Within DFT (PBEsol), cesium rubidium technetium oxide (CsRb2TcO4) (space group I-4, #82) (remark: without LO-TO splitting) is found to have a highest Γ-point phonon frequency of 792 cm^-1. Within DFT-LDA, Ca4AsSe2Cl (space group I4/mmm, #139) is found to have a mean atomic volume of 24.5 Å³ per atom. Rb2CsKAg4S4 (space group C2/m, #12) (+2% (100) biaxial strain) was studied in r2SCAN meta-GGA, where its mean atomic volume equals 28.0 Å³ per atom. Cd3Hg2SSe4 (space group R3m, #160) was studied in Stillinger-Weber (force field), where its Hill shear modulus equals 26.97 GPa, its VRH Young's modulus equals 69.42 GPa, its elastic modulus C11 equals 93.44 GPa, its elastic modulus C12 equals 35.87 GPa, its elastic modulus C13 equals 33.25 GPa and its elastic modulus C33 equals 96.72 GPa. Experiment gives unstrained PdSe2 (orthorhombic puckered pentagonal layered, Pbca) a highest zone-centre phonon of 271.5 cm⁻¹ (300 K, Raman). 1T-PdSe2 (uniaxial strain ε = -1% along [0001]) was studied in r2SCAN meta-GGA (remark: without LO-TO splitting), where its highest Γ-point phonon frequency equals 230 cm^-1. rubidium lanthanum selenide (RbLaSe2) (space group P-3m1, #164) was studied in PET-OMAD-S (machine-learned potential), where its Hill shear modulus equals 12.38 GPa, its VRH Young's modulus equals 32.71 GPa, its elastic modulus C11 equals 45.03 GPa, its elastic modulus C12 equals 26.88 GPa, its elastic modulus C13 equals 19.64 GPa and its elastic modulus C33 equals 51.78 GPa. Within LDA+SOC, vanadium molybdenum silicide (V2MoSi) (space group P42/mmc, #131) is found to have a calculated electronic band gap of 0.00 eV. Within MACE-MPA-0 (machine-learned potential), the Ca-Hf-Cu-Al compound CaHfCu4Al2 (space group P-6m2, #187) is found to have an E_form of -0.26 eV per atom. Zn2CdAl3Bi3Te3 (space group Cm) was studied in PET-MAD-S 1.6+D3(BJ) (machine-learned potential), where its Hill shear modulus equals 21.20 GPa, its VRH Young's modulus equals 54.87 GPa, its maximum zone-centre vibrational frequency of the computational cell equals 305.1 cm^-1, its CdAlBiTe–ZnAlBiTe mixing energy (R3m endmembers as reference) equals -0.979 meV atom⁻¹, its ν_H equals 0.294 and its isotropic aggregate V_P equals 3.495 km/s. Within DFT-LDA, Na3TeF (space group Pm-3m, #221) (-0.8% (001) biaxial strain) is found to have a mean atomic volume of 18.8 Å³ per atom. Within PET-MAD-S 1.6 (machine-learned potential), the La-Sn compound LaSn2 (space group P-3m1, #164) (in the SrSn2 lattice) is found to have a frequency of the lowest Γ-point optical mode (negative values denote imaginary frequencies) of 61.11 cm^-1. LiNaGa2S4 (space group I-4) was studied in revTPSS, where its average electron effective mass equals 0.33 mₑ. the Zr-Ti-Ga compound Zr2TiGa (space group P4/mmm, #123) (in the Zr2TiSn lattice) was studied in SCAN+rVV10 (remark: doubtful), where its avg. Fermi velocity v_F equals 2.561 10⁵ m/s. Al2Ga2SbAs3 (space group Pmm2, #25) (+1.5% (001) biaxial strain) was studied in HSE06 hybrid DFT, where its mean atomic volume equals 24.8 Å³ per atom. Within HSEsol, the Mg-Ni compound MgNi (space group P4/mmm, #123) is found to have a frequency of the lowest Γ-point optical mode (negative values denote imaginary frequencies) of 276.1 cm^-1. Within r2SCAN meta-GGA, the Ti-Ga-Al compound TiGaAl (space group P4/nmm, #129) is found to have a DOS within ~0.2 eV of E_F of 0.506 states/eV per atom, an intraband plasma frequency ω_p (isotropic average) of 3.384 eV, a ħω_p,c of 3.630 eV, a ρ_0λ averaged over transport directions of 15.57 10⁻¹⁶ Ω m², a basal-plane ρλ of 17.01 10⁻¹⁶ Ω m² and a ρ_0 × λ (∥ c) of 13.32 10⁻¹⁶ Ω m². ScTiIrGa (space group P4mm) was studied in HSE06 hybrid DFT, where its DOS within ~0.2 eV of E_F equals 0.657 states/eV per atom, its avg. Fermi velocity v_F equals 3.102 10⁵ m/s, its Hill shear modulus equals 69.30 GPa, its VRH Young's modulus equals 178.3 GPa, its elastic modulus C11 equals 262.1 GPa and its elastic modulus C12 equals 46.09 GPa. the W-Ni compound WNi2 (space group Immm, #71) was studied in SevenNet-l3i5 (machine-learned potential), where its Hill shear modulus equals 79.38 GPa, its VRH Young's modulus equals 215.6 GPa, its ν_H equals 0.358, its isotropic aggregate V_P equals 5.177 km/s, its transverse elastic wave velocity in the polycrystal equals 2.435 km/s and its θ_D from the mean sound velocity equals 352.0 K. scandium indium aluminum nitride (Sc2In2AlN5) (space group R3m, #160) (2 GPa) was studied in r2SCAN meta-GGA (remark: without LO-TO splitting), where its highest Γ-point phonon frequency equals 686 cm^-1. Within HSE06 hybrid DFT, LaRuGeN (space group P4/nmm, #129) is found to have a DOS within ~0.2 eV of E_F of 0.200 states/eV per atom, a Hill shear modulus of 56.24 GPa, a VRH Young's modulus of 149.3 GPa, an elastic modulus C11 of 185.9 GPa, an elastic modulus C12 of 89.38 GPa and an elastic modulus C13 of 133.5 GPa. gold bismuth telluride (AuBiTe2) (space group R-3m, #166) was studied in rev-vdW-DF2, where its θ_D from the mean sound velocity equals 149.6 K. L21 MnRh2Al was studied in DFT-LDA, where its frequency of the lowest Γ-point optical mode (negative values denote imaginary frequencies) equals 204.1 cm^-1. Within DFT (PBEsol), AgAlSiO4 (space group I-4, #82) is found to have a static dielectric constant of 6.7. aluminum tantalum carbide (Al2TaC3) (space group P-3m1, #164) was studied in DFT (PBEsol), where its lattice parameter along the a axis equals 3.066 angstrom, its lattice parameter c equals 7.496 angstrom, its ρ_calc equals 7.371 g/cm³, its average distance from each atom to its closest neighbor equals 2.153 angstrom, its shortest Al–neighbor distance in the first coordination shell equals 2.134 angstrom and its largest Al–ligand distance in the first coordination shell equals 2.195 angstrom. Within DFT (PBEsol), cubic perovskite SrSiO3 (-2.4% strain along [110], no Poisson relaxation) is found to have a calculated electronic band gap of 3.17 eV. Y2Fe2BC (space group Imma, #74) was studied in DFT-LDA (remark: doubtful: it includes the strain energy of another functional's geometry), where its E_form equals -0.42 eV per atom. Within PET-MAD-S 1.6+D3(BJ) (machine-learned potential), AgGa3As2Se2 (space group P-4m2, #115) is found to have a mean atomic volume of 23.5 Å³ per atom. Within DFT (PBEsol), CaMn2P2 (space group P-3m1) (+0.75% uniaxial strain along [0001]) is found to have a frequency of the lowest Γ-point optical mode (negative values denote imaginary frequencies) of 155.3 cm^-1. Within SCAN, In3AlP2Sb2 (space group Cmm2, #35) is found to have a calculated smallest valence-to-conduction band gap at the same k-point of 0.275 eV. Within PET-MAD-S 1.6 (machine-learned potential), InAl3P2SbAs (space group Amm2, #38) is found to have a bulk modulus K of 64 GPa. Within DFT (PBEsol), silver titanium fluoride (Ag3TiF7) (space group R3m, #160) is found to have an E_form of -2.02 eV per atom. Within DFT (PBEsol), tantalum titanium aluminum nitride (Ta2TiAlN2) (space group P4/nmm, #129) is found to have a frequency of the lowest Γ-point optical mode (negative values denote imaginary frequencies) of 55.30 cm^-1.